First-principles data

PBEsol gives C3Nb4Ta2 [P3m1, trigonal] a formation energy of -0.6 eV/atom.
RPA@r²SCAN gives Ca2TiPtO6 [I4/m] a formation energy of -2.5 eV/atom.
r2SCAN predicts that Cs2I4Mg [I4/mmm, tetragonal] has a formation energy of -1.7 eV/atom.
r²SCAN+SOC gives Lu3C2 [P-3m1] a formation energy of -0.6 eV/atom.
r²SCAN+SOC predicts that Bi2SnZn [I-42d, tetragonal] has a formation energy of 0.1 eV/atom.
r2SCAN predicts that Cl6CuNa2Rh [R3, rhombohedral] has a formation energy of -1.3 eV/atom.
As measured, BaC2MgO6 (R-3c) has a formation enthalpy of -2351 kJ/mol, or -2.437 eV/atom (298.15 K, temperature dependence of the solubility product). RPA@r²SCAN gives BaC2MgO6 [R-3, rhombohedral] a formation energy of -2.3 eV/atom.
LDA gives In5Mg3Pt4 [P-43m, cubic] a formation energy of -0.6 eV/atom.
r2SCAN gives Sc2Se3 [Fddd] a formation energy of -2.0 eV/atom.
r2SCAN predicts that TaW2Mo5 [I4/mmm] has a formation energy of -0.1 eV/atom.
SCAN gives Co2NiMgN [P4/mmm] (remark: doubtful: it includes the strain energy of another functional's geometry) a formation energy of -0.2 eV/atom.
HSE06 gives ordered Ge0.75Sn0.25 [R3m, rhombohedral] (remark: doubtful: it includes the strain energy of another functional's geometry) a formation energy of 0.1 eV/atom.
r2SCAN predicts that Sr2Y [R-3m, rhombohedral] has a formation energy of 0.2 eV/atom.
LDA predicts that NbS3SeTa [P3m1, trigonal] has a formation energy of -1.1 eV/atom.
SevenNet-l3i5 (machine-learned potential) predicts that Al5As3Bi3In [P3m1, trigonal] has a formation energy of -0.1 eV/atom.
r²SCAN-L predicts that ordered Ti2Si0.5Sn0.5 [C2/m, monoclinic] (remark: doubtful: it includes the strain energy of another functional's geometry) has a formation energy of -0.3 eV/atom.
HSE06 predicts that HfPtRh [P63/mmc, hexagonal] has a formation energy of -1.1 eV/atom.
MACE-MPA-0 (machine-learned potential) predicts that Mn6N [P-31m, trigonal] has a formation energy of -0.2 eV/atom.
LDA gives L12 Ir3Zr [Pm-3m, cubic] a formation energy of -0.8 eV/atom.
SevenNet-l3i5 (machine-learned potential) gives AlGa2N4Y [Pm, monoclinic] a formation energy of -0.9 eV/atom.
r2SCAN predicts that NScSn [P-6m2, hexagonal] has a formation energy of -0.8 eV/atom.
optB88-vdW gives Ni2PdSc6Zn3 [Cmmm, orthorhombic] (remark: doubtful: it includes the strain energy of another functional's geometry) a formation energy of -0.5 eV/atom.
rMS-RPBEl predicts that CoMn4PdTa6 [I4/mmm, tetragonal] (remark: doubtful: it includes the strain energy of another functional's geometry) has a formation energy of -0.2 eV/atom.
SG4 predicts that C4Ti4V3W [R3m, rhombohedral] has a formation energy of -0.5 eV/atom.
PBEsol predicts that Y2ZnNiB2N2 [P-4m2] has a formation energy of -1.1 eV/atom.
rVV10 predicts that Ge3S2SeSnTe [Pm, monoclinic] has a formation energy of -0.3 eV/atom.
PET-OMat-S (machine-learned potential) predicts that TaAsP [P4/nmm] has a formation energy of -0.4 eV/atom.
HSE06 gives ordered Fe2As0.5P0.5 [Imma, orthorhombic] (remark: not the ground state; doubtful: the cell isn't fully relaxed) a formation energy of -0.2 eV/atom.
SevenNet-l3i5+D3(BJ) (machine-learned potential) gives InMgO6SiY [R3, rhombohedral] a formation energy of -2.7 eV/atom.
r2SCAN gives CsC4N3 [P-1] a formation energy of 0.0 eV/atom.
LDA predicts that ordered K0.75Rb0.25Cl [Cmmm, orthorhombic] (remark: doubtful: it includes the strain energy of another functional's geometry) has a formation energy of -2.1 eV/atom.
MS1 gives Hg2Se3TeZn2 [P-4m2, tetragonal] a formation energy of -0.4 eV/atom.